First-principles data

Compound  Space group  System  Method  Remark  Result  observed
RhCoAl₂  P4/mmm  (110)-oriented surface, film thickness 6.2 Å  WC  doubtful: it includes the strain energy of another functional's geometry  surface energy per unit area 2.29 J/m²  -
YScGaN₃  P3m1  N-site Ge (next to 3 Ga and 3 Sc), 1 in every 12 substituted  mBJ  -  largest single-site spin moment (m_max) 0.251 μB  -
ordered Ge₀.₇₅Si₀.₂₅  C2/m  (100)-oriented surface, 6.5 Å thick hydrogen-passivated film  DFT (r2SCAN)  -  electron affinity χ 3.44 eV  -
Mg3Au  P-3c1  (0001) surface, 4.3 Å film  DFT (PBE)  -  surface energy per unit area 0.77 J/m²  -
Al₆P₂As₃Sb  Cm  (010)-oriented surface, film thickness 6.1 Å  DFT (r2SCAN)  -  electron affinity χ 4.34 eV  -
Hg₃AsSe₃SI  P6₃mc  ultrathin sheet, 2-layer stack  PBE+D3(BJ)  -  effective mass of electrons 0.23 m0  -
LaMnSi  P4/nmm  -  DFT (PBEsol)  -  cell volume per atom 19.8 Å3/atom  -
ZrTiSeS₅  -  ultrathin sheet  DFT (PBEsol)  -  length of lattice vector a 3.518 angstrom; lattice constant b 4.983 angstrom; mean nearest-neighbour distance 2.334 angstrom; thickness between the outermost atoms 6.007 angstrom; average S nearest-neighbor distance 2.284 angstrom  -
Ti3CN2  P-3m1  (10-10) surface, 5.2 Å film  PET-OMat-S (machine-learned potential)  -  surface energy per unit area 3.00 J/m²  -
ordered Bi₂Te₁.₅S₁.₅  -  ultrathin sheet  DFT (PBE)  doubtful  hole effective mass mh* harmonically averaged over directions 0.296 m0  -
L10 NiCu  P4/mmm  -  MEAM (force field)  -  cell volume per atom 11.4 Å3/atom  -
ordered In₀.₈Ga₀.₂P  R3m  (11-20)-oriented surface, film thickness 6.1 Å  DFT (PBEsol)  -  ionization potential 5.26 eV  -
stishovite (SiO₂)  -  neutral Si monovacancy, periodic cell with 24 atoms  DFT (r2SCAN)  doubtful: the moment doesn't fit the electron count, so bands are partly filled on this k-mesh  total spin moment ms of the cell 3.795 μB; largest single-site spin moment (m_max) 0.495 μB  -
L12 MnPt₃  -  (111)-oriented surface, film thickness 4.5 Å  DFT (PBEsol)  doubtful: it includes the strain energy of another functional's geometry  surface energy per unit area 2.14 J/m²  -
In  Fm-3m  (001)-oriented surface, film thickness 21.6 Å  DFT (PBEsol)  doubtful: it includes the strain energy of another functional's geometry  surface energy per unit area 0.47 J/m²  In (phase not stated): mean surface energy = 0.674 J/m² (high temperature, printed temperature unit doubtful)
ScCl3  -  S substituting for Cl in a sheet, 1 in 24  DFT (PBE)  -  length of lattice vector a 6.475 angstrom; thickness between the outermost atoms 3.049 angstrom; average nearest-neighbor distance at the 2-coordinate dopant site 2.565 angstrom; relative change in area per atom -0.166 %  -
Ti3Ag  Imm2  -  DFT (PBE)  -  cell volume per atom 17.3 Å3/atom  Ti3Ag (P4/mmm): volume = 17.31 Å³/atom (diffraction)
GaAlNAs  P3m1  (11-20)-oriented surface, film thickness 7.0 Å  DFT (PBE)  doubtful: it includes the strain energy of another functional's geometry  surface energy per unit area -0.10 J/m²  -
Mg3Zn2CdTe6  P31m  -  DFT (PBEsol)  -  cell volume per atom 31.6 Å3/atom  -
Li₃Sb  Fm-3m  neutral Sb monovacancy, periodic cell with 32 atoms  HSEsol  doubtful  total spin moment ms of the cell 1 μB  -
NaHg₂  P6/mmm  (10-10)-oriented surface, film thickness 17.9 Å  DFT (PBE)  -  mean nearest-neighbour distance 3.142 angstrom; vertical distance between the film's topmost and bottommost nuclei 17.00 angstrom; shortest nearest-neighbor distance 3.003 angstrom  -
Hf₆C₅  C2/m  (110)-oriented surface, film thickness 9.4 Å  DFT (r2SCAN)  -  work function φ 2.92 eV  -
ZnHg₃S₂Te₂  P3m1  -  Stillinger-Weber (force field)  -  shear modulus (VRH average) 18.58 GPa; Hill Young's modulus EH 50.14 GPa; second-order elastic constant C11 77.02 GPa; second-order elastic constant C12 43.15 GPa; second-order elastic constant C13 42.05 GPa; second-order elastic constant C33 91.91 GPa  -
MgSiN₂  R-3m  (11-20)-oriented surface, film thickness 5.7 Å  r²SCAN+rVV10  -  electron affinity χ 2.20 eV  -
Ta2O5  Cmmm  (010) surface, 6.5 Å film  PW91  doubtful: it includes the strain energy of another functional's geometry  surface energy per unit area 0.57 J/m²  -
MgZr  R-3m  (11-20)-oriented surface, film thickness 6.1 Å  DFT (PBEsol)  -  work function φ 3.45 eV  -
CuAg₃O₂  R-3m  -  MACE-MPA-0 (machine-learned potential)  -  cell volume per atom 17.2 Å3/atom  -
GeSi₂C₂Sn  P3m1  -  PBE+D3(BJ)  -  electronic DOS in a window of about ±0.2 eV centered on the Fermi energy 0.129 states/eV per atom  -
K2NiF4-type Sr₂MnO₄  -  -  revTPSS  -  computed width of the largest electronic gap close to EF 0.781 eV; computed E_LUMO − E_HOMO 0.781 eV  -
SiC  I-4m2  C-site P, doped at 1 in 16, biaxially strained by +1% in the (001) plane  DFT (PBE)  -  length of lattice vector a 3.133 angstrom; cell parameter along the c axis 4.429 angstrom; average nearest-neighbor distance at the 4-coordinate dopant site 2.178 angstrom; ΔV_atom/V_atom 1.924 %  -
TiNbCu2  P4mm  (110) surface, 8.8 Å film  DFT (PBEsol)  -  work function φ 4.44 eV  -
ordered ZnS₀.₅Se₀.₅  P3m1  (11-20)-oriented surface, film thickness 3.9 Å  PBE+D3(BJ)  doubtful: it includes the strain energy of another functional's geometry  surface energy per unit area 0.53 J/m²  -